Simulation summary

Ga2GeO5 (Pnnm), Re substituting for Ga (6-fold site), 1 in 8; DFT-r2SCAN (remark: doubtful: the moment doesn't fit the electron count, so bands are partly filled on this k-mesh); computed largest eigenvalue gap in the neighborhood of the Fermi level 2.210 eV; computed E<sub>LUMO</sub> − E<sub>HOMO</sub> 0.000 eV
Zn4S2SeTe (I-4), neutral S-on-Se antisite, 32-atom cell; DFT-PBEsol; computed largest eigenvalue gap in the neighborhood of the Fermi level 1.439 eV; computed E<sub>LUMO</sub> − E<sub>HOMO</sub> 1.439 eV
WMoS2Se2 (P-6m2), Te substituting for S, 1 in 8; HSE06@PBE; computed largest eigenvalue gap in the neighborhood of the Fermi level 1.123 eV; computed E<sub>LUMO</sub> − E<sub>HOMO</sub> 1.123 eV [measured: WMoS2Se2 (alloy, P63/mmc): optical gap 1.74 eV (nanostructure, UV-Vis absorbance)]
TlCu2InCl6 (R-3), Ti substituting for In, 1 in 4; DFT-r2SCAN (remark: doubtful: the run may have ended in a false, metastable or unconverged electronic or spin state); computed largest eigenvalue gap in the neighborhood of the Fermi level 0.744 eV; computed E<sub>LUMO</sub> − E<sub>HOMO</sub> 0.000 eV
pyrite-type GeN<sub>2</sub>, Ta at the Ge position (Ta<sub>Ge</sub>), 1 out of 8; DD-PBE0; computed largest eigenvalue gap in the neighborhood of the Fermi level 0.904 eV; total spin moment m<sub>s</sub> of the cell 1 μ_B; largest atomic spin magnetic moment 0.466 μ_B
wurtzite CdSe (P63mc), Hg substituting for Cd, 1 in 18; DFT-r2SCAN; computed largest eigenvalue gap in the neighborhood of the Fermi level 0.989 eV; computed E<sub>LUMO</sub> − E<sub>HOMO</sub> 0.989 eV [measured: undoped CdSe (hexagonal, P63mc): band gap 1.75 eV]
triclinic BiCu<sub>2</sub>KCl<sub>6</sub> (P-1), neutral Cl vacancy (V<sub>Cl</sub>), 30-site supercell; DFT-r2SCAN; computed largest eigenvalue gap in the neighborhood of the Fermi level 1.096 eV; computed E<sub>LUMO</sub> − E<sub>HOMO</sub> 1.096 eV
tetragonal ordered AlP<sub>0.25</sub>As<sub>0.75</sub> (P-4m2), Be at the Al position (Be<sub>Al</sub>) (next to 4 As), 1 out of 16; DFT-HSE06; computed largest eigenvalue gap in the neighborhood of the Fermi level 1.825 eV; computed E<sub>LUMO</sub> − E<sub>HOMO</sub> 0.000 eV